Computed values

When monoclinic PNO$_2$H$_6$ [C2/m, no. 12] is calculated with optB88-vdW, the electronic density of states near the Fermi level (within about 0.2 eV) is 0.565 states/eV per atom.
When tetragonal scandium orthotantalate (ScTaO$_4$) [I4$_1$md, no. 109] is calculated with SevenNet-0 (machine-learned potential), the lowest zone-center optical phonon frequency (negative if imaginary) is 99.44 cm⁻¹.
We ran HSE06 on tetragonal BaSr$_3$Br$_4$I$_4$ [I4mm, no. 107] (remark: doubtful: it includes the strain energy of another functional's geometry) and found that its enthalpy of mixing ΔH$_{mix}$ from the P4/nmm end members BaBrI and SrBrI is 3.581 meV atom⁻¹.
We ran HSEsol on Ru4As6BiP [Cm] and found that its computed band-gap energy is 0.72 eV.
When monoclinic HfTi$_5$Mo$_2$Ga$_4$ [C2/m, no. 12] (under biaxial strain of +2.4% in the (001) plane) is calculated with r2SCAN, the volume is 16.6 Å³ per atom.
When MgAl2O4 [Cmcm] (+2.25% uniaxial strain along [100], other dimensions held) is calculated with HSE06, the computed band-gap energy is 6.86 eV.
When h-BN-type magnesia (at p = 4 GPa) is calculated with r2SCAN (remark: without LO-TO splitting), the maximum zone-center phonon frequency (no LO-TO splitting) is 581 cm⁻¹. In the lab, MgO (rocksalt, Fm-3m) at ambient pressure shows a highest zone-centre phonon of 401 cm⁻¹ (powder, IR absorption).
We ran HSE06 on tetragonal Mn$_2$PtGe [P4/mmm, no. 123] (uniaxially strained by -3.6% along [100]) and found that its magnetization M is 2.14 μ_B/atom.
We ran PBEsol on rhombohedral In$_7$P$_5$As$_2$ [R3m, no. 160] and found that its bulk modulus B is 63 GPa.
We ran MS2 on cubic aluminum orthovanadate (AlVO$_4$) [F-43m, no. 216] (under biaxial strain of -1% in the (001) plane) and found that its strain energy is 1.040 meV atom⁻¹ and its avg. in-plane stress (+ = tension) is -0.767 GPa.
When orthorhombic CuIrNi$_2$Al$_4$ [Pmm2, no. 25] is calculated with PBEsol, the bulk modulus B is 179 GPa.
We ran PBEsol on tetragonal InAlS$_2$ [I4/mcm, no. 140] and found that its electronic density of states near the Fermi level (within about 0.2 eV) is 0.057 states/eV per atom, its Voigt–Reuss–Hill shear modulus is 26.88 GPa, its Young's modulus E in the Hill approximation is 66.04 GPa, its elastic stiffness c11 is 74.49 GPa, its elastic stiffness c12 is 24.74 GPa and its elastic stiffness c13 is 11.62 GPa.